{"formula": "RuNi₃Co₂", "sg": "P3m1", "xc": "DFT (PBEsol)", "density of states N(E) averaged over approximately EF ± 0.2 eV [states/eV per atom]": 1.467, "spin polarization near EF [%]": -46.56, "maximum local spin moment [Bohr magnetons]": 1.657, "E_MAE (easy axis > 0) [meV atom⁻¹]": 0.002, "magnetocrystalline anisotropy energy density (positive for an easy axis) [MJ/m³]": 0.032, "orbital moment m_orb of the most strongly magnetic element [Bohr magnetons]": 0.072}
{"formula": "Ag₂Cu₇", "sg": "Immm", "xc": "r2SCAN meta-GGA", "density of states N(E) averaged over approximately EF ± 0.2 eV [states/eV per atom]": 0.266, "G_VRH [GPa]": 35.24, "modulus of elasticity (Hill average) [GPa]": 97.45, "Poisson's ratio from the Hill-averaged bulk and shear moduli": 0.383, "longitudinal sound velocity vl (polycrystalline) [km s⁻¹]": 4.418, "shear sound speed (polycrystalline) [km s⁻¹]": 1.925}
{"formula": "ordered Mn₈Sn₀.₅Ge₀.₅", "sg": "C2/m", "xc": "r2SCAN-L", "density of states N(E) averaged over approximately EF ± 0.4 eV [states/eV per atom]": 1.179}
{"formula": "Cd₃Zn₂Se₄Te", "sg": "Imm2", "xc": "r2SCAN meta-GGA", "formation energy from the elements [eV per atom]": -0.73}
{"formula": "tin monosulfide (SnS)", "sg": "P2₁/m", "case": "lattice fixed to that of SnSe", "xc": "HSE06 hybrid DFT", "calculated band-gap energy [eV]": 1.47, "experiment": "unstrained SnS (alpha-SnS, orthorhombic Pnma): band gap = 1.05 eV"}
{"formula": "Sc₅P₄S", "sg": "I4/mmm", "case": "pressurized to 6 GPa", "xc": "r2SCAN meta-GGA", "mean atomic volume [A^3/atom]": 17.6}
{"formula": "Sc₄In₃N₇", "sg": "I4mm", "xc": "HSE06 hybrid DFT", "mean atomic volume [A^3/atom]": 11.9}
{"formula": "CoSnNi₆", "sg": "P4/mmm", "xc": "DFT (PBEsol)", "net magnetization [μB/atom]": 0.48}
{"formula": "Ta₂GaC MAX phase", "sg": "P6₃/mmc", "case": "pressurized to 8 GPa", "xc": "DFT (PBEsol)", "calculated band-gap energy [eV]": 0.00}
{"formula": "SrCaGe₄O₁₀", "sg": "P1", "xc": "MACE-MPA-0 (machine-learned potential)", "formation energy from the elements [eV per atom]": -2.22}
{"formula": "Ba₂OHI", "sg": "P-1", "case": "P-1-ordered, unlike-pair fraction 57%", "xc": "PBEsol+D3(BJ)", "remark": "doubtful: it includes the strain energy of another functional's geometry", "formation energy from the elements [eV per atom]": -2.11}
{"formula": "ordered Hf₀.₅Ti₁.₅Sn", "sg": "P3m1", "xc": "DFT-LDA", "density of states N(E) averaged over approximately EF ± 0.4 eV [states/eV per atom]": 0.917}
{"formula": "VNb₂TaSi₄", "sg": "Pmmm", "case": "pressurized to 12 GPa", "xc": "r2SCAN meta-GGA", "density of states N(E) averaged over approximately EF ± 0.2 eV [states/eV per atom]": 0.519}
{"formula": "ordered Zr₀.₈Ti₀.₂In", "sg": "P4/mmm", "xc": "r2SCAN meta-GGA", "density of states N(E) averaged over approximately EF ± 0.2 eV [states/eV per atom]": 0.645}
{"formula": "CsRbCd2SbP", "sg": "P-3m1", "xc": "DFT (PBEsol)", "mean atomic volume [A^3/atom]": 34.5}
{"formula": "VSi", "sg": "P2₁3", "xc": "PET-OMat-S (machine-learned potential)", "longitudinal sound velocity vl (polycrystalline) [km s⁻¹]": 7.146, "shear sound speed (polycrystalline) [km s⁻¹]": 3.555, "ΘD (elastic) [K]": 500.0}
{"formula": "ZrSn₂S₄Se₂", "sg": "Cm", "case": "ε_[010] = +1.6%, uniaxial", "xc": "rev-vdW-DF2", "remark": "doubtful", "hole eff. mass (directional harmonic avg.) [m_0]": 0.682}
{"formula": "L12 triiron aluminide", "xc": "PET-OMat-S (machine-learned potential)", "mean atomic volume [A^3/atom]": 12.2}
{"formula": "Ge2Si2C", "sg": "Imm2", "case": "-1.2% biaxial strain in the (100) plane", "xc": "r2SCAN meta-GGA", "calculated band-gap energy [eV]": 0.00}
{"formula": "Co2PdFe2", "sg": "C2/m", "xc": "DFT (PBEsol)", "formation energy from the elements [eV per atom]": 0.05}
{"formula": "V₆Pt₇", "sg": "R-3m", "xc": "r2SCAN meta-GGA", "remark": "doubtful", "formation energy from the elements [eV per atom]": -0.30}
{"formula": "sodium hydrosulfide (NaHS)", "sg": "P4/nmm", "xc": "rev-vdW-DF2", "formation energy from the elements [eV per atom]": -0.74, "experiment": "NaHS (R-3m): formation enthalpy = -238.9 kJ/mol, or -0.8253 eV/atom (298.15 K)"}
{"formula": "W₄Mo₃", "sg": "I4/mmm", "case": "ε_[110] = +1%, uniaxial", "xc": "DFT (PBEsol)", "mean atomic volume [A^3/atom]": 15.6}
{"formula": "C₈H₂₆Al₂N₄", "sg": "P-1", "xc": "HSE06+D3(BJ)", "electron band mass [m_0]": 1.11}